Formula; Space group; System; Method; Remark; Result; lab value
Fe3Ge5HfMn3Si; P2; -1.6% isotropic strain within the (100) plane; MACE-MPA-0 (machine-learned potential); -; volume 13.4 Å³ per atom; -
MgSe2; P63/mmc; -; r²SCAN; -; volume 24.7 Å³ per atom; -
AlO3Sc; R3c; uniaxially strained by +2% along [1-100], zero transverse strain; r²SCAN; -; "mean distance to the nearest neighbour 1.921 Å; shortest distance from Al to its first shell of neighbours 1.876 Å; longest distance from Al to its first shell of neighbours 2.000 Å"; -
AlGaIn2P4; P-4m2; +0.5% isotropic strain within the (001) plane; LDA; -; hole mass (harmonic mean over directions) 0.194 m_e; -
marcasite-type As2Fe; -; cell parameters taken from RuAs2; LDA; -; bulk modulus 89 GPa; -
anatase (O2Ti); -; -1% isotropic strain within the (100) plane; SevenNet-l3i5 (machine-learned potential); without LO-TO splitting; highest zone-center phonon frequency 580 cm⁻¹; unstrained O2Ti (anatase, I41/amd): highest zone-centre phonon = 639 cm⁻¹ (powder, Raman)
KO2Sc; R-3m; +1.6% isotropic strain within the (0001) plane; LDA; -; volume 13.2 Å³ per atom; -
B2 NbRu; Pm-3m; -; PBE; -; "density of states within about 0.2 eV of the Fermi level 1.617 states/eV per atom; mean Fermi velocity 3.282 10⁵ m/s"; -